DFT results

ScNiCu [No. 63] by r²SCAN+rVV10 → average volume per atom 14.4 Å³ per atom
WSi [No. 198] by HSE12s → wavenumber of the lowest-lying optical phonon at the Brillouin zone centre (negative if imaginary) 69.19 1/cm
Au3InSnBi [R3] by r²SCAN+SOC → electronic DOS in a window of about ±0.2 eV centered on the Fermi energy 0.363 states/eV per atom
IrPtSi [No. 216] by r2SCAN → average volume per atom 15.0 Å³ per atom
rock-salt BaO [Fm-3m] by LDA → average high-frequency dielectric constant 4.283, orientationally averaged refractive index in the long-wavelength limit 2.070, refractive index difference ne − no 0.000; vs observed: electronic permittivity = 3.83 (rocksalt), refractive index = 1.9841 (cubic, single crystal, at 589 nm, 298 K)
Zn₂InNO₂ [No. 36] by PBEsol → wavenumber of the lowest-lying optical phonon at the Brillouin zone centre (negative if imaginary) 85.42 1/cm
MnHgSeTe [No. 156] by r²SCAN+SOC (remark: not the ground state) → total magnetic moment per atom 1.25 μB/atom
LaYGa₂ [No. 123] by PET-OMat-S (machine-learned potential) → Voigt–Reuss–Hill shear modulus 24.87 GPa, E_Hill 65.31 GPa, C11 69.37 GPa, C12 53.58 GPa, C13 50.13 GPa, C33 77.83 GPa
α-tin monosulfide [No. 62], +1.5% biaxial strain in the (001) plane by HISS (remark: without LO-TO splitting) → highest Γ-point phonon frequency 311 1/cm
Lu2Si2O7 [C2/m] by r²SCAN+D3(BJ)-ATM → total (electronic + ionic) dielectric constant 8.4
Ba₂GaO₃Br [No. 129] by PBEsol → Debye temperature (elastic) 273.1 K
Cd2Zn3S2Se3 [Imm2] by PBEsol → calculated smallest valence-to-conduction band gap at the same k-point 0.919 eV
YNi [No. 63] by rev-vdW-DF2 (remark: doubtful: it relaxed to a cell whose proportions differ from the given one's by over 8%) → average volume per atom 19.6 Å³ per atom; vs observed: YNi (Pnma): volume = 20.34 Å³/atom (diffraction)
Ga₃PAs₂ [No. 119] by LDA → wavenumber of the lowest-lying optical phonon at the Brillouin zone centre (negative if imaginary) 72.14 1/cm
AlBN₂ [No. 160], -1.5% uniaxial strain along [0001] by r2SCAN (remark: without LO-TO splitting) → highest Γ-point phonon frequency 1191 1/cm
LaRu₂Al₂B [No. 123] by BEEF-vdW → average volume per atom 17.0 Å³ per atom; vs observed: volume = 16.73 Å³/atom (295 K, diffraction)
MnCuPt₈ [No. 83] by r2SCAN (remark: not the ground state) → electronic DOS in a window of about ±0.4 eV centered on the Fermi energy 0.968 states/eV per atom, spin polarization near EF 1.90 %, highest Γ-point phonon frequency of the simulation cell 206.8 1/cm, maximum local spin moment 4.143 μB, ΔE_mix vs. I4/m CuPt₄ and I4/m MnPt₄ -5.135 meV/atom
TaW₃Si₈ [No. 47] by HSE06 → Debye temperature (elastic) 605.9 K
LaNiBi2 [P4/nmm] by r2SCAN → calculated bandgap 0.00 eV
HfTa₂WO₁₀ [No. 99] by HSE06 → average volume per atom 14.4 Å³ per atom
LaPtO₄ [No. 2], on the lattice of LaNiO4 by r2SCAN → wavenumber of the lowest-lying optical phonon at the Brillouin zone centre (negative if imaginary) 80.46 1/cm
hexagonal zirconium monoxide, +1.6% uniaxial strain along [1-100], other dimensions held by HSE06 (remark: without LO-TO splitting) → highest Γ-point phonon frequency 518 1/cm
Cs₂Na₃LiBiAs [No. 6] by r²SCANh → calculated bandgap 0.88 eV
Sr6Ag3AlSn2 [C2], +2% uniaxial strain along [001] by HSE06 → electronic DOS in a window of about ±0.4 eV centered on the Fermi energy 0.530 states/eV per atom, E_strained − E_unstrained 1.946 meV/atom, uniaxial normal stress (compression negative) 0.898 GPa
Sc₂Se₂O₆ClF [No. 6] by PBEsol (remark: doubtful: the cell and its end members may not have kept one structure) → ΔE_mix vs. P1̄ ScSeO₃F and P1̄ ScSeO₃Cl 45.16 meV/atom
YAgSeS [No. 8] by WC (remark: doubtful: it includes the strain energy of another functional's geometry) → E_form -1.28 eV atom⁻¹
MgMn₂Se₂Te [No. 44] by PBEsol (remark: not the ground state) → maximum local spin moment 4.341 μB
Ge6SiC [P3m1], +1.5% biaxial strain in the (0001) plane by GFN1-xTB (tight binding) → electronic DOS in a window of about ±0.2 eV centered on the Fermi energy 0.145 states/eV per atom, E_strained − E_unstrained 5.303 meV/atom, mean in-plane stress (negative in compression) 2.527 GPa
W₃Rh₅ [No. 38], at 1.5 GPa by optB88-vdW → electronic DOS in a window of about ±0.2 eV centered on the Fermi energy 0.795 states/eV per atom
ZrCuSiP [No. 129] by rMS-RPBEl → electronic DOS in a window of about ±0.2 eV centered on the Fermi energy 0.163 states/eV per atom
MoNiGe [P-6m2] by SCAN+rVV10 → average volume per atom 13.2 Å³ per atom
SbNO [No. 145] by PET-OMat-S+D3(BJ) (machine-learned potential) → average volume per atom 15.9 Å³ per atom